Simulation summary

We ran r²SCAN on AlGaAgKO4 in #7 and found that its atomic volume is 14 Å^3/atom.

As measured, ZrSiO4 (I41/amd) has a volume of 10.90 Å³/atom (diffraction). We ran r²SCAN on ZrSiO4 (zirconium silicate) in #141 and found that its atomic volume is 11 Å^3/atom.

When Al3CoTi2 in #194 is calculated with r²SCAN, the atomic volume is 15 Å^3/atom.

When Au3Pt13Zr4 in #164 is calculated with PBEsol, the atomic volume is 16 Å^3/atom.

We ran r²SCAN on V6Al4Ga3Zn10CuN24 in #1 and found that its atomic volume is 11 Å^3/atom.

When Sn32GeS7F48 in #146 is calculated with r²SCAN, the atomic volume is 20 Å^3/atom.

We ran r2SCAN+rVV10 on GaZn4Ni4LiGe2 in #74 and found that its atomic volume is 13 Å^3/atom.

When GaPO4 (P3121) is measured, the volume is 12.60 Å³/atom (173 K, diffraction). When GaPO4 in P21/c is calculated with HSE06, the atomic volume is 16 Å^3/atom.

As measured, As2O5 (P212121) has a volume of 12.07 Å³/atom (diffraction). We ran r²SCAN on tetragonal arsenic pentoxide and found that its atomic volume is 12 Å^3/atom.

When Sn3O4 (tritin tetroxide) in #135 is calculated with HSE06, the atomic volume is 17 Å^3/atom.

Experimentally, V2O5 (Pmmn) has a volume of 12.80 Å³/atom (292 K, diffraction). When V2O5 (vanadium pentoxide) in #76 is calculated with r2SCAN+U, the atomic volume is 14 Å^3/atom.

When MgGa2Se4 (magnesium gallium selenide) in #10 is calculated with rev-vdW-DF2, the atomic volume is 25 Å^3/atom.

When AlGe in #2 is calculated with r²SCAN, the atomic volume is 21 Å^3/atom.

We ran r²SCAN on Ag5AlSn2 in Pmm2 and found that its atomic volume is 19 Å^3/atom.

We ran r²SCAN on AlIn2Pd5 in #55 and found that its atomic volume is 16 Å^3/atom.

When Al5Ir3Os in #107 is calculated with r²SCAN, the atomic volume is 14 Å^3/atom.

We ran r²SCAN on KIr2Ge2 in I4/mmm and found that its atomic volume is 20 Å^3/atom.

We ran r²SCAN on ScCoSi in P4/nmm and found that its atomic volume is 15 Å^3/atom.

We ran r2SCAN0 on Ba35BeO36 in P3m1 and found that its atomic volume is 20 Å^3/atom.

We ran r²SCAN on Mo6MgO12 in #148 and found that its atomic volume is 12 Å^3/atom.

When Li2ScHfN3 in R3m is calculated with r²SCAN, the atomic volume is 10 Å^3/atom.

We ran r2SCAN+rVV10 on Ta4In11Sc12CsSe36 in #2 and found that its atomic volume is 29 Å^3/atom.

When Al4Hg2Ti5 in #139 is calculated with r²SCAN, the atomic volume is 17 Å^3/atom.

We ran r²SCAN on Ta2Sn3Zn2O13 in #2 and found that its atomic volume is 12 Å^3/atom.

When V8Ge5C4 in P-6m2 is calculated with r²SCAN, the atomic volume is 12 Å^3/atom.

When NiZnAs in F-43m is calculated with r²SCAN, the atomic volume is 15 Å^3/atom.

When La6O8(O2) in C2/m is calculated with r²SCAN, the atomic volume is 16 Å^3/atom.

We ran r²SCAN on Bi2Ta4Hf2Na in #47 and found that its atomic volume is 24 Å^3/atom.

When Zr2Te7 in #162 is calculated with r2SCAN+rVV10, the atomic volume is 33 Å^3/atom.

When Ga6Ca5O14 in #8 is calculated with r²SCAN, the atomic volume is 14 Å^3/atom.

When Zn14CuTlS16 in #115 is calculated with r2SCANh, the atomic volume is 20 Å^3/atom.

We ran HSE06 on Al7InMn3EuTe16 in #1 and found that its atomic volume is 34 Å^3/atom.